compound  symmetry  case  theory  remark  result  observed
CsGaSe2  C2/c  at 1 GPa  HSE06 hybrid DFT  -  theoretical band gap 3.56 eV  -
Li5TaO5  C2/m  -  r²SCAN+D3(BJ)-ATM  -  formation energy -2.56 eV per atom  -
Al₂Se₅  I4/m  -1% biaxial strain in the (001) plane  DFT (PBEsol)  without LO-TO splitting  highest zone-center phonon 399 cm⁻¹  -
WNbGe₂Si₂  Cm  -  r2SCAN meta-GGA  -  mean distance from the Nb site to its 10 nearest neighbours 2.714 Å  -
MnIr₂  Cmmm  +1.2% uniaxial strain along [010]  r²SCAN+rVV10  -  magnetic moment 0.92 μB per atom  -
WCu₃  Pm-3m  on the lattice of WRu3  HSE03  -  magnetic moment 0.53 μB per atom  -
Y₂Pt₃PdSi₂  P3m1  -  DFT (PBEsol)  -  volume 17.7 Å³ per atom  -
C16 Zr₂Ni  I4/mcm  -  DFT (PBEsol)  -  density of states within about 0.4 eV of the Fermi level 1.105 states/eV per atom  -
InAl₂P₃  I-4m2  -1% biaxial strain in the (001) plane  GFN1-xTB (tight binding)  -  energy relative to the unstrained cell 1.292 meV/atom; mean in-plane stress, positive in tension -0.931 GPa  -
MoSi₅Ge₆  P3m1  -  MACE-MPA-0 (machine-learned potential)  -  elastic constant C11 117.3 GPa; elastic constant C12 50.06 GPa; elastic constant C13 46.60 GPa; elastic constant C33 133.4 GPa; elastic constant C44 -54.73 GPa  -
CdRh₂Al  Fm-3m  -  HISS  -  volume 14.6 Å³ per atom  -
Ra₂SrS₃  Immm  -  r2SCAN meta-GGA  -  volume 33.4 Å³ per atom  -
TiMoS₃Se  P3m1  +0.75% uniaxial strain along [11-20]  vdW-DF-cx  -  density of states within about 0.2 eV of the Fermi level 0.360 states/eV per atom; energy relative to the unstrained cell 0.544 meV/atom; uniaxial stress, positive in tension 1.184 GPa  -
NaPbSeCl  R3m  -  DFT (PBEsol)  -  elastic constant C13 21.19 GPa; elastic constant C33 39.08 GPa; elastic constant C44 17.20 GPa; Poisson's ratio (Hill average) 0.288; longitudinal speed of sound in a polycrystal 3.027 km/s; transverse speed of sound in a polycrystal 1.653 km/s  -
Ge5SnN8  R-3m  -  PET-MAD-S 1.6 (machine-learned potential)  -  bulk modulus 218 GPa  -
CdAlSbSe  R3m  -3% biaxial strain in the (0001) plane  DFT (PBEsol)  without LO-TO splitting  highest zone-center phonon 348 cm⁻¹  -
ordered Al₀.₆Ga₀.₄P₀.₂As₀.₈  Imm2  -  PET-OMat-S (machine-learned potential)  -  bulk modulus 67 GPa  -
Ta2NbHfN4  Pmm2  -  HSE06 hybrid DFT  -  formation energy -1.28 eV per atom  -
Li₂NaAuO  P4/mmm  -  DFT (PBEsol)  -  elastic Debye temperature 290.6 K  -
InZnF₃  Pm-3m  -  mBJ  -  theoretical smallest direct gap 3.760 eV  -
In₂Ga₃N₂As₃  Imm2  -  r2SCAN meta-GGA  -  lowest optical phonon at the zone centre (negative if imaginary) 48.92 cm⁻¹  -
Ti₃SnO₈  Immm  -  DFT (PBEsol)  -  highest zone-centre vibration of the computed cell 775.1 cm⁻¹  -
Cs₂InBiCl₆  Fm-3m  -  DFT (PBEsol)  -  volume 35.0 Å³ per atom  -
RaSnF₆  R-3  at 3 GPa  r2SCAN meta-GGA  without LO-TO splitting  highest zone-center phonon 581 cm⁻¹  -
Ca₃Zn₃BiSb₂H₃  R3  -  PBEsol+D3  -  volume 19.0 Å³ per atom  -
Y₄AuZn  P4/mmm  -  WC  -  density of states within about 0.2 eV of the Fermi level 1.510 states/eV per atom  -
ordered Ga₀.₇₅Al₀.₂₅P₀.₂₅As₀.₇₅  Amm2  -  HSE06 hybrid DFT  -  formation energy -0.51 eV per atom  -
BaTiAs2  P63/mmc  -  HSE06 hybrid DFT  without LO-TO splitting  highest zone-center phonon 271 cm⁻¹  -
CsLaS₂O₈  P-3m1  -  EV93  doubtful  hole mass (harmonic mean over directions) 3.034 m_e  -
Hf₂ZrRh  P4/mmm  -0.8% uniaxial strain along [110]  HSE06 hybrid DFT  -  theoretical band gap 0.00 eV  -
Sr₂ZnSi  Amm2  -  HSE06 hybrid DFT  -  density of states within about 0.2 eV of the Fermi level 0.444 states/eV per atom; mean Fermi velocity 2.988 10⁵ m/s; shear modulus (Hill average) 23.14 GPa; Young's modulus (Hill average) 56.22 GPa; Poisson's ratio (Hill average) 0.215; longitudinal speed of sound in a polycrystal 4.155 km/s  -
orthorhombic indium(II) sulfide  Pnnm  -  DFT (PBEsol)  -  lattice constant a 4.376 Å; lattice constant b 10.68 Å; lattice constant c 3.950 Å; density 5.283 g/cm³; mean distance to the nearest neighbour 2.517 Å; mean distance from S to its 3 nearest neighbours 2.555 Å  a = 4.443, b = 10.642, c = 3.94 Å (diffraction, on the paper's own axes), density 5.18 g/cm³